## Ti$_3$Au (P4/mmm, no. 123), (001) in-plane biaxial strain of +2%, no out-of-plane cell relaxation
SCAN results
computed E$_g$: 0.00 eV
experiment: unstrained Ti3Au (A15, Pm-3n): band gap = 0 eV (a metal, no gap)

## Sr2ScBiO6 (R-3)
r2SCAN results
remark: doubtful
harmonic mean of the directional hole effective masses: 3.107 m_e

## BeAg₂I₃Br (#8)
PBEsol results
ε(0): 6.4

## Zr$_2$PdSb$_3$ (P$\bar{4}$m2, no. 115)
MS-PBEl results
formation enthalpy: -0.66 eV atom⁻¹

## chalcostibite CuSbS2 (Pnma), -2.4% uniaxial strain along [010]
HSE06 results
mean atomic volume: 20.8 Å³ per atom
experiment: unstrained CuSbS2 (Pnma): volume = 20.70 Å³/atom (diffraction)

## BaCdF$_4$ (Cmc2$_1$, no. 36)
PBEsol results
S-wave velocity of the polycrystalline material: 1.824 km/s
θ$_D$ from the mean sound velocity: 237.1 K

## chalcopyrite BeGeAs$_2$
PBEsol+D3(BJ) results
mean atomic volume: 19.1 Å³ per atom

## Mg$_4$ZnCdO$_6$ (C2/m, no. 12)
N12 results
effective mass of electrons: 0.32 m_e

## LaNaSeTe (R$\bar{3}$m, no. 166)
PBEsol results
computed E$_g$: 2.16 eV

## Cd$_4$Hg$_2$STe$_5$ (P3m1, no. 156), (0001) biaxial strain, ε = -2%
HSE06 results
mean atomic volume: 32.8 Å³ per atom

## ScHfSbO$_6$ (P312, no. 149)
SevenNet-0+D3(BJ) (machine-learned potential) results
formation enthalpy: -2.77 eV atom⁻¹

## ordered Cd$_{0.75}$Zn$_{0.25}$S$_{0.25}$Te$_{0.75}$ (P3m1, no. 156)
PBEsol results
C33: 83.03 GPa
C44: 13.39 GPa
Voigt-Reuss-Hill Poisson ratio ν$_{VRH}$: 0.344
speed of sound (longitudinal, polycrystalline): 3.464 km/s
S-wave velocity of the polycrystalline material: 1.690 km/s
θ$_D$ from the mean sound velocity: 181.8 K

## AgCdAlSe$_3$ (Cm, no. 8)
r2SCAN results
lowest q = 0 optical phonon frequency ν$_{opt}$ (minus sign if imaginary): 30.01 1/cm

## rock-salt ZrN (Fm$\bar{3}$m, no. 225), (111) biaxial strain, ε = +3%
PET-OMat-S (machine-learned potential) results
energy relative to the unstrained structure: 25.69 meV per atom
mean biaxial stress (tension positive): 11.27 GPa

## FeNbO$_4$ (Pnc2, no. 30)
HSE06 results
remark: not the ground state
computed E$_g$: 3.16 eV
experiment: FeNbO4 (phase not stated): optical gap = 2.05 eV (indirect, photoelectrolysis quantum efficiency)

## TaSi$_4$C$_5$ (Cm, no. 8)
PET-OMat-S (machine-learned potential) results
bulk modulus: 156 GPa